With HSE06@PBE, we obtain for GeSi2O6 [C222] (+3% strain along [001], no Poisson relaxation) a calculated smallest direct gap of 6.533 eV.
Calculations on barium dichloride [P-62m] with HSE06@PBE yield a calculated smallest direct gap of 5.848 eV.
Calculations on sodium lutetium sulfide [R-3m] with DFT (r2SCAN) yield a calculated smallest direct gap of 3.667 eV.
Calculations on NaBiHf2O6 [P4/mmm] (pressurized to 10 GPa) with DFT (PBEsol) yield a calculated smallest direct gap of 2.600 eV.
With PBE+D4, we obtain for Mg3ZnO4 [P3m1] (+3% (11-20) biaxial strain, out-of-plane dimension fixed) a calculated smallest direct gap of 2.004 eV.
With GFN1-xTB (tight binding), we obtain for 4H-carborundum (+1% (0001) biaxial strain) a calculated smallest direct gap of 3.132 eV. When unstrained SiC (cubic, F-43m) is measured, the smallest direct gap is 6.0 eV (300 K).
With DFT (LDA), we obtain for Pb2ZnI6 [P3m1] (on the lattice of Pb2CdI6) a calculated smallest direct gap of 1.470 eV.
With RPBE+D3, we obtain for GaAl5N6 [P31m] (+1% biaxial strain in the (11-20) plane) a calculated smallest direct gap of 3.585 eV.
With HSE06@PBE, we obtain for BaPbZr2O6 [Amm2] (-2.4% (001) biaxial strain) a calculated smallest direct gap of 5.084 eV.
With mBJ, we obtain for Al4PAs3 [Amm2] (+0.75% (001) biaxial strain) a calculated smallest direct gap of 2.124 eV.
Calculations on 1T-HfSe2 [P-3m1] (-0.5% biaxial strain in the (0001) plane) with DFT (LDA) (remark: doubtful: the gap is so narrow that the bands may be crossed or inverted) yield a calculated smallest direct gap of 1.184 eV. Experiment gives unstrained HfSe2 (1T, P-3m1) a smallest direct gap of 2.02 eV (reflectivity).
Calculations on BST 50/50 [Pm] (pressurized to 2 GPa) with GW (G0W0 from PBE) yield a calculated smallest direct gap of 4.101 eV. When BaSrTi2O6 (alloy, Pm-3m) is measured, the smallest direct gap is 3.96 eV (film, optical transmittance).
Calculations on InGaO3 [R-3] with HSE06@PBE yield a calculated smallest direct gap of 3.151 eV. When InGaO3 (β-Ga2O3 type, C2/m) is measured, the band gap is 3.3 eV (approximate).
Calculations on Na3LiS4 [P-3m1] (+2.4% (0001) biaxial strain, out-of-plane dimension fixed) with vdW-DF-cx yield a calculated smallest direct gap of 1.469 eV.
Calculations on Sc3InAl2N6 [Cm] with HSEsol yield a calculated smallest direct gap of 2.276 eV.
Calculations on Sr2HfGeO6 [Fm-3m] with DFT (r2SCAN) yield a calculated smallest direct gap of 5.376 eV.
Calculations on BaSr2Pb3O9 [P-3m1] (using the BaSr2Ti3O9 cell parameters) with DFT (r2SCAN) yield a calculated smallest direct gap of 1.394 eV.
Calculations on vacancy-ordered double perovskite Cs2SnCl6 [Fm-3m] (+1.2% biaxial strain in the (001) plane) with r²SCANh yield a calculated smallest direct gap of 3.962 eV. When unstrained Cs2SnCl6 (Fm-3m) is measured, the optical gap is 4.53 eV (powder, diffuse reflectance).
Calculations on KSnI2Br [Amm2] (pressurized to 1.5 GPa) with HSEsol yield a calculated smallest direct gap of 0.421 eV.
With GW (G0W0 from PBE), we obtain for rock-salt rubidium bromide a calculated smallest direct gap of 6.631 eV. In experiments on it, the optical gap is 6.6 eV (lowest absorption peak).
Calculations on MgHgS2 [R3m] (-1.5% (0001) biaxial strain) with DFT (LDA) yield a calculated smallest direct gap of 0.755 eV.
Calculations on YSc4In2N7 [R3m] (-3% (11-20) biaxial strain, out-of-plane dimension fixed) with DFT (PBEsol) yield a calculated smallest direct gap of 1.203 eV.
With HSE06@PBE, we obtain for cadmium metagermanate [R-3c] a calculated smallest direct gap of 2.692 eV.
With revPBE+D3(BJ), we obtain for AgO4I [I-42m] a calculated smallest direct gap of 0.816 eV.
With DFT (PBE), we obtain for an ultrathin sheet of antimony tritelluride (uniaxially strained in-plane by +4%, normal to a shortest lattice vector) a calculated smallest direct gap of 0.821 eV.
With PBE+D3, we obtain for indium(II) sulfide [P-6m2] (using the InSe cell parameters) a calculated smallest direct gap of 0.378 eV. When unstrained InS (Pnnm) is measured, the smallest direct gap is 2.45 eV (single crystal, 290 K, electroreflectance).
Calculations on TaNbO5 [Pm] (at 4.5 GPa) with HSE06@PBE yield a calculated smallest direct gap of 4.484 eV.
With HSE06@PBE, we obtain for Ag4ClI3 [P3m1] (+1.5% shear, axes [1-100] and [0001]) a calculated smallest direct gap of 2.038 eV.
With PBE0@PBE, we obtain for Pd3Nb2S8 [Pbam] a calculated smallest direct gap of 2.186 eV.
Calculations on rock-salt thallous bromide (+1.2% [001] uniaxial strain) with HSE06@PBE yield a calculated smallest direct gap of 2.541 eV. Experiment gives unstrained TlBr (Pm-3m) a smallest direct gap of 3.05 eV (optical).
Calculations on Ba3SnTi2O9 [P4/mmm] (+0.5% (100) biaxial strain) with DFT (PBEsol) yield a calculated smallest direct gap of 1.877 eV.
Calculations on rutile-type calcium dibromide with DFT (PBE) yield a calculated smallest direct gap of 4.441 eV.